DFT results

La1 O3 Sc1 (No. 164) by r²SCAN => hole effective mass (harmonic mean over directions) 3.598 mₑ
La1 Na1 O6 Sn2 (No. 25) by MACE-MPA-0 (machine-learned potential) (remark: without LO-TO splitting) => highest optical phonon frequency at Γ 725 cm-1
ordered In₀.₂₅Ga₀.₅Al₀.₂₅P (No. 6), +1% equibiaxial strain in (010) by GLLB-SC => calculated direct gap E_g,dir 1.797 eV
Se1 Te1 W1 (No. 160) by SevenNet-0+D3(BJ) (machine-learned potential) => minimum optical phonon frequency ω_min at the Γ point (imaginary modes negative) 87.81 cm-1
Cs1 I6 Rb1 Te1 (No. 216), +1.5% uniaxial deformation along [001] by GGA-PBEsol => crystal density 4.731 g/cm³, average nearest-neighbor distance 3.184 Å, smallest first-neighbour distance of tellurium 2.929 Å, longest Te–neighbour distance in the first coordination sphere 2.935 Å, average lateral strain -0.471 %
ordered W₀.₅Mo₀.₅SSe (No. 156), +0.5% equibiaxial strain in (0001) by GFN1-xTB (tight binding) => electron band mass 0.93 mₑ
ordered Nb₀.₅Ta₀.₅Si₀.₅Ge₀.₅ (No. 47) by GGA-PBE => DOS within ~0.2 eV of E_F 0.477 states/eV per atom, mean carrier speed at the Fermi energy 7.108 10⁵ m/s
zinc-blende ZnS (F-43m) by revPBE => atomic volume 20.6 Å³ per atom [measured: volume = 19.84 Å³/atom (diffraction)]
Co1 Ni1 Pt2 (No. 8), -1.5% uniaxial deformation along [100] by r2SCAN+rVV10 => DOS within ~0.2 eV of E_F 0.896 states/eV per atom, mean carrier speed at the Fermi energy 3.400 10⁵ m/s, spin polarisation in the vicinity of the Fermi level -66.04 %, highest spin moment of any atom 2.080 μB
4H-GaN (No. 186), relaxed from P63mc by r2SCAN+D3(BJ) => calculated direct gap E_g,dir 1.767 eV [measured: GaN (hexagonal, P63mc): band gap = 3.4 eV]
Zr2CTl (P63/mmc), on the lattice of Zr2CSn by GGA-PBEsol => DOS within ~0.2 eV of E_F 0.312 states/eV per atom, Hill shear modulus 89.23 GPa, VRH Young's modulus 222.7 GPa, elastic modulus C11 281.1 GPa, elastic modulus C12 83.97 GPa, elastic modulus C13 83.16 GPa
Ba1 O4 Se1 (No. 216) by GGA-PBE => electron band mass 0.44 mₑ
ordered Ge₀.₅Si₀.₅O₂ (No. 65), -1.2% uniaxial deformation along [100] by GGA-PBE => static dielectric constant κ 13.1
Ag2 Cl3 (No. 167) by PBE+SOC (remark: doubtful: it includes the strain energy of another functional's geometry) => enthalpy of formation -0.49 eV/atom
MnTe (P63/mmc) by rSCAN => net spin moment 0.00 Bohr magnetons per atom
Mg1 N2 Si1 (No. 160), +1.5% equibiaxial strain in (0001) by GGA-PBE => length of lattice vector a 3.145 Å, c 15.90 Å, crystal density 2.941 g/cm³, average nearest-neighbor distance 1.805 Å, smallest first-neighbour distance of silicon 1.649 Å, longest Si–neighbour distance in the first coordination sphere 1.649 Å [measured: unstrained Mg1 N2 Si1 (Pna21): density = 3.12 g/cm³ (X-ray density, X-ray powder diffraction)]
ordered Sn₀.₂₅Ge₀.₂₅Si₀.₅O₂ (No. 10) by SevenNet-0 (machine-learned potential) => enthalpy of formation -2.07 eV/atom
NiWO4 (P2/c), -1.5% biaxial strain in the (001) plane by PW91 => hole effective mass (harmonic mean over directions) 2.231 mₑ, highest spin moment of any atom 1.539 μB [measured: unstrained NiWO4 (P2/c): ordered moment = 2.25 μB (single crystal, for Ni, single-crystal neutron diffraction)]
Mo1 Se4 Sn1 (No. 10) by rev-vdW-DF2 => atomic volume 23.5 Å³ per atom
ordered Zr₀.₅Hf₀.₅O₂ (No. 14) by GGA-PBEsol => atomic volume 12.6 Å³ per atom
Hf1 O9 Pb3 Zr2 (No. 156) by r²SCAN => electron band mass 0.36 mₑ
Be1 Te1 (No. 225) by WC (remark: doubtful: it includes the strain energy of another functional's geometry) => energy difference ΔE with respect to the wurtzite phase 448.9 meV atom⁻¹
LiCrRu2 (Fm-3m) by GGA-PBEsol => minimum optical phonon frequency ω_min at the Γ point (imaginary modes negative) 114.2 cm-1
FeBi2Se4, sheet by LDA => vacuum work function 5.12 eV